Simulation summary

Q: What does HSE06 on r2SCAN+rVV10 geometries give for a rocksalt MgO/CaO (110) superlattice (period: 1 + 1 cation planes, stress: zero, space group: P4/mmm) (remark: not checked against measurements)?
A: The calculated band gap is 4.99 eV.

Q: What does DD-PBE0 on r2SCAN+rVV10 geometries give for Y/Cl co-substituted anatase TiO₂ with 2 Y on the Ti sublattice and 2 Cl on the O sublattice per 8 f.u. (stress-free P-1 cell, most stable atomic arrangement found) (remark: not checked against measurements; functionals give different forms of the anatase cell)?
A: The calculated band gap is 4.31 eV.

Q: What does HSE06 on r2SCAN+rVV10 geometries give for Mg-doped polar orthorhombic Hf₀.₅Zr₀.₅O₂ (Pca2₁) with Mg on 3.12% of cation sites and charge-compensating vacancies on 1.56% of O sites ((001) layer under equibiaxial strain of +2%, one Zr₁₆Hf₁₅MgO₆₃ special quasi-random cell, domain-wall-free polarization reversal through the tetragonal phase) (remark: the tetragonal structure is no minimum here, so the path may pass by others)?
A: The calculated band gap (at the transition state) is 5.54 eV.

Q: What does HSE06 on r2SCAN+rVV10 geometries give for Lu-doped polar orthorhombic Hf₀.₅Zr₀.₅O₂ (Pca2₁) with Lu on 12.5% of cation sites and charge-compensating vacancies on 3.12% of O sites (at zero stress, one Hf₁₄Zr₁₄Lu₄O₆₂ SQS realization, spatially uniform switching, roles of polar and spacer layers exchanged)?
A: The calculated band gap (at the transition state) is 5.29 eV.

Task: estimate the HSE06 on r2SCAN+rVV10 geometries result for anatase TiO₂ with 1 Ti replaced by C in a supercell of 8 formula units (fully relaxed, space group P1) (remark: not checked against measurements).
Answer: calculated band gap 3.63 eV

Q: What does DFT-PBEsol give for antipolar orthorhombic (Pbca) HfO2 with Al on 6.25% of the cation sites, Y on 6.25% of the cation sites and compensating vacancies on 3.12% of the O sites (stress-free, one quasi-random Hf28Al2Y2O62 cell) (remark: not checked against measurements)?
A: The calculated band gap (counting any defect levels) is 4.05 eV.

Q: What does DFT-HSE06 give for monoclinic P21/c ZrO₂ with 18.8% cation-site Nd doping and 4.69% of O sites vacant for charge compensation (fully relaxed Zr₂₆Nd₆O₆₁ supercell, one special quasi-random structure) (remark: not checked against measurements; 4f levels left out)?
A: The calculated band gap (counting any defect levels) is 5.37 eV.

Q: What does HSE06 on r2SCAN+rVV10 geometries give for polar orthorhombic (Pca21) ZrO2 with Te on 12.5% of the cation sites (stress-free, one quasi-random Zr28Te4O64 cell, lowest unconstrained path found for polarization reversal in 32 formula units)?
A: The calculated band gap (at the transition state) is 3.99 eV.

Q: What does HSE06 on r2SCAN+rVV10 geometries give for tetragonal (P42/nmc) HfO2 with La on 12.5% of the cation sites and Mo on 6.25% of the cation sites (stress-free, one quasi-random Hf26La4Mo2O64 cell) (remark: not checked against measurements; the tetragonal cell is distorted, and is tetragonal only on average)?
A: The calculated band gap (counting any defect levels) is 3.63 eV.

Task: estimate the r2SCAN+rVV10 result for AlN in the NaCl (B1) structure with 18.8% hafnium on the metal sites and compensating metal vacancies on 6.25% of them (fully relaxed Al₃₆Hf₉N₄₈ supercell, one special quasi-random structure) (remark: the same calculation in HSE06 missed its lab check).
Answer: calculated band gap (counting any defect levels) 2.29 eV

Task: estimate the HSE06 on r2SCAN+rVV10 geometries result for indium-doped Ga₀.₇₅Sc₀.₂₅N, rocksalt phase, doping level 8.33% of cation sites (fully relaxed Ga₃₂Sc₁₂In₄N₄₈ supercell, one special quasi-random structure) (remark: this method missed its lab check).
Answer: calculated band gap (counting any defect levels) 2.48 eV

Experiment gives CaTiO3 (Pnma) a band gap of 3.5 eV (orthorhombic perovskite).
Task: estimate the DFT (LDA) result for orthorhombic CaTiO3 (space group Pnma) (remark: this method missed its lab check).
Answer: calculated band gap 2.42 eV

Task: estimate the DFT-PBEsol result for ZrO₂:Ce (9.38 cat%) in the monoclinic P21/c phase (fully relaxed Zr₂₉Ce₃O₆₄ supercell, one special quasi-random structure) (remark: not checked against measurements).
Answer: calculated band gap (counting any defect levels) 2.18 eV

Q: What does DD-PBE0 on r2SCAN+rVV10 geometries give for anatase TiO₂ with 1 Ti replaced by Sn in a supercell of 8 formula units (P-42m structure at its equilibrium lattice parameters) (remark: not checked against measurements)?
A: The calculated band gap is 3.64 eV.

Q: What does HSE06 on r2SCAN+rVV10 geometries give for wz-GaN with a cation-site Yb concentration of 33.3% (0 GPa, one Ga₃₂Yb₁₆N₄₈ quasirandom supercell, spatially uniform +P to −P switching through P6_3/mmc) (remark: 4f levels left out)?
A: The calculated band gap (at the transition state) is 2.25 eV.

Q: What does DFT-HSE06 give for monoclinic P21/c HfO₂ with 6.25% cation-site Dy doping and 1.56% of O sites vacant for charge compensation (fully relaxed Hf₃₀Dy₂O₆₃ supercell, one special quasi-random structure) (remark: not checked against measurements; 4f levels left out)?
A: The calculated band gap (counting any defect levels) is 5.45 eV.